{"compound": "CaH₄O₂Y₂", "space_group": "Imm2", "method": "r2SCANh", "calculated minimum vertical gap between the valence and conduction bands [eV]": 3.64, "theoretical density [g/cm³]": 3.74}
{"compound": "Ge₂P₂Sr", "space_group": "P4₂mc", "method": "DFT-HSE06", "calculated minimum vertical gap between the valence and conduction bands [eV]": 1.23}
{"compound": "B₂Ba₃O₁₂Ti₃", "space_group": "P31m", "method": "DFT-HSE06", "calculated minimum vertical gap between the valence and conduction bands [eV]": 4.58, "calculated E_gap with SO coupling [eV]": 4.14}
{"compound": "wurtz-stannite Cu₂S₄SiZn", "experimental value": "smallest direct gap 3.32 eV (wurtz-stannite, 300 K), density 3.94 g/cm³ (orthorhombic wurtz-stannite, observed)", "method": "DFT-HSE06", "calculated minimum vertical gap between the valence and conduction bands [eV]": 2.64, "theoretical density [g/cm³]": 3.95, "decomposition energy ΔEd (compound minus competing phases) [meV atom⁻¹]": -24}
{"compound": "CaN₂Zn₂", "space_group": "P3̄m1", "experimental value": "band gap 1.9 eV (crystalline CaN2Zn2, powder, 300 K, optical absorption)", "method": "DFT-HSE06", "calculated minimum vertical gap between the valence and conduction bands [eV]": 1.95}
{"compound": "O₃STi₂", "space_group": "C2", "method": "DFT-PBEsol", "calculated minimum vertical gap between the valence and conduction bands [eV]": 0.59}
{"compound": "CsInO2", "space_group": "P63/mmc", "method": "DFT-HSE06", "calculated minimum vertical gap between the valence and conduction bands [eV]": 3.58}
{"compound": "F₃Rb", "space_group": "R3̄m", "method": "DFT-HSE06", "calculated minimum vertical gap between the valence and conduction bands [eV]": 4.27}
{"compound": "TbRu2Sb", "space_group": "Fm-3m", "method": "DFT-HSE06", "remark": "4f levels left out", "calculated minimum vertical gap between the valence and conduction bands [eV]": 0.27}
{"compound": "HgS₂Sr", "space_group": "R3̄m", "method": "DFT-HSE06", "calculated minimum vertical gap between the valence and conduction bands [eV]": 3.84}
{"compound": "Li₂S₃Ti", "space_group": "C2/m", "method": "DFT-HSE06", "calculated minimum vertical gap between the valence and conduction bands [eV]": 1.74}
{"compound": "F₂HKZn", "space_group": "P4/mmm", "method": "DFT-r2SCAN", "calculated minimum vertical gap between the valence and conduction bands [eV]": 4.00}
{"compound": "Br₆PoRb₂", "space_group": "I4/m", "method": "DFT-HSE06", "calculated minimum vertical gap between the valence and conduction bands [eV]": 3.55}
{"compound": "(C₄H₅O₂N₃)(NH₃)", "space_group": "P1", "method": "HSE06+D3", "calculated minimum vertical gap between the valence and conduction bands [eV]": 3.75, "theoretical density [g/cm³]": 1.48, "decomposition energy ΔEd (compound minus competing phases) [meV atom⁻¹]": 99}
{"compound": "O₅SeTi", "space_group": "Pnma", "method": "DFT-HSE06", "calculated minimum vertical gap between the valence and conduction bands [eV]": 5.11}
{"compound": "TiO(SO4)", "space_group": "Pnma", "method": "DFT-r2SCAN", "calculated minimum vertical gap between the valence and conduction bands [eV]": 3.51}
{"compound": "I₂Te₂Th", "space_group": "P1̄", "method": "DFT-HSE06", "calculated minimum vertical gap between the valence and conduction bands [eV]": 1.95}
{"compound": "Se₃SrTl₄", "space_group": "I4/mcm", "method": "DFT-HSE06", "calculated minimum vertical gap between the valence and conduction bands [eV]": 0.83}
{"compound": "LiS₂Y", "space_group": "R3̄m", "method": "DFT-HSE06", "calculated minimum vertical gap between the valence and conduction bands [eV]": 4.01}
{"compound": "AlGaPt₂Ta₂", "space_group": "R3m", "method": "DFT-HSE06", "calculated minimum vertical gap between the valence and conduction bands [eV]": 1.43, "theoretical density [g/cm³]": 12.94, "decomposition energy ΔEd (compound minus competing phases) [meV atom⁻¹]": 25}
{"compound": "CuMnP₂S₆", "space_group": "C2", "method": "DFT-HSE06", "calculated minimum vertical gap between the valence and conduction bands [eV]": 1.14}
{"compound": "Hg₂NaO₄Sc", "space_group": "C2/m", "method": "DFT-HSE06", "calculated minimum vertical gap between the valence and conduction bands [eV]": 3.85}
{"compound": "Cs4OCl2", "space_group": "C2/m", "method": "DFT-HSE06", "calculated minimum vertical gap between the valence and conduction bands [eV]": 3.13}
{"compound": "KN₃Si₂", "space_group": "Cmc2₁", "method": "DFT-HSE06", "calculated minimum vertical gap between the valence and conduction bands [eV]": 5.49, "theoretical density [g/cm³]": 3.40, "decomposition energy ΔEd (compound minus competing phases) [meV atom⁻¹]": 32}
{"compound": "Br₄OW", "space_group": "I4", "method": "DFT-HSE06", "calculated minimum vertical gap between the valence and conduction bands [eV]": 1.88}
{"compound": "LaSbO2Se", "space_group": "I4mm", "method": "DFT-HSE06", "calculated minimum vertical gap between the valence and conduction bands [eV]": 2.16}
{"compound": "γ-GeSe₄Sr₂", "experimental value": "band gap 2.0 eV (optical)", "method": "DFT-HSE06", "calculated minimum vertical gap between the valence and conduction bands [eV]": 2.71}
{"compound": "BiF₄Li", "space_group": "I4₁/a", "method": "DFT-HSE06", "calculated minimum vertical gap between the valence and conduction bands [eV]": 6.53}
{"compound": "RbGe3TaO9", "space_group": "P-6c2", "method": "DFT-HSE06", "calculated minimum vertical gap between the valence and conduction bands [eV]": 5.71}
{"compound": "CaI₂·H₂O", "space_group": "Imm2", "method": "r2SCAN+rVV10", "calculated minimum vertical gap between the valence and conduction bands [eV]": 3.62}
{"compound": "BaHgSeTe", "space_group": "Cmc2₁", "method": "DFT-HSE06", "calculated minimum vertical gap between the valence and conduction bands [eV]": 1.40}
{"compound": "HNaS", "space_group": "R3m", "method": "DFT-HSE06", "calculated minimum vertical gap between the valence and conduction bands [eV]": 4.40}